hexagonal ordered AlSe<sub>0.5</sub>S<sub>0.5</sub> (P-6m2) / PBE+D3(BJ) / elastic stiffness c13 9.55 GPa / elastic stiffness c33 37.33 GPa / elastic stiffness c44 8.54 GPa / Poisson's ratio ν<sub>H</sub> in the Hill approximation 0.251
double perovskite Cs<sub>2</sub>AgInF<sub>6</sub> (Fm-3m), ε_[001] = -1.5%, uniaxial / GLLB-SC (remark: doubtful) / harmonic average of the effective mass of holes over crystal directions 1.490 m_e
tetragonal ordered AlP<sub>0.5</sub>As<sub>0.5</sub> (P-4m2) / MACE-MPA-0 (machine-learned potential) / bulk modulus B 92 GPa
trigonal Ge<sub>3</sub>S<sub>2</sub>Se (P-3m1) / AM05 / cell volume per atom 20.4 Å3/atom
monoclinic Hf<sub>8</sub>C<sub>3</sub>N<sub>3</sub> (Cm), ordering with Cm symmetry, 50% of pairs unlike / r2SCAN / calculated density 13.11 g/cm3 / nearest-neighbor distance averaged over all atoms 2.236 Å / lattice parameter a 10.27 Å / lattice constant b 4.546 Å / lattice constant c 9.138 Å / β angle of the conventional unit cell 116.5 degrees
hexagonal RbScO<sub>2</sub> (P6<sub>3</sub>/mmc) / PBE / cell volume per atom 15.0 Å3/atom [experiment: volume = 14.63 Å³/atom (diffraction)]
tetragonal MgSn<sub>5</sub>O<sub>6</sub> (P4mm), (001)-plane biaxial strain: -0.75% / r²SCAN+D3(BJ) / energy difference ΔE with respect to the unstrained lattice 1.343 meV per atom / average in-plane stress (σ<sub>xx</sub> + σ<sub>yy</sub>)/2 (tensile > 0) -1.490 GPa
tetragonal ordered SrHf<sub>0.5</sub>Ti<sub>0.5</sub>O<sub>3</sub> (P4/mmm) / r2SCAN / calculated density 6.376 g/cm3 / nearest-neighbor distance averaged over all atoms 2.138 Å / lattice parameter a 4.027 Å / lattice constant c 7.991 Å / average Hf-site bond length (6 nearest neighbors) 2.034 Å
orthorhombic CdHg<sub>2</sub>Te<sub>3</sub> (C222) / Stillinger-Weber (force field) / lowest zone-center optical phonon frequency (negative if imaginary) 47.50 cm⁻¹
orthorhombic SnGe<sub>2</sub>O<sub>6</sub> (C222) / HSE06@PBE / calculated E<sub>g</sub> (direct) 4.572 eV
orthorhombic TiTaAl<sub>6</sub> (Cmmm), (010)-plane biaxial strain: +3% / PBEsol / near-Fermi-level density of states (DOS, window half-width ≈ 0.2 eV) 0.349 states/eV per atom / energy difference ΔE with respect to the unstrained lattice 24.44 meV per atom / average in-plane stress (σ<sub>xx</sub> + σ<sub>yy</sub>)/2 (tensile > 0) 7.881 GPa
monoclinic ordered Zr<sub>0.125</sub>Ti<sub>0.875</sub>N (C2/m), (001)-plane biaxial strain: -0.5% / GFN1-xTB (tight binding) / cell volume per atom 9.1 Å3/atom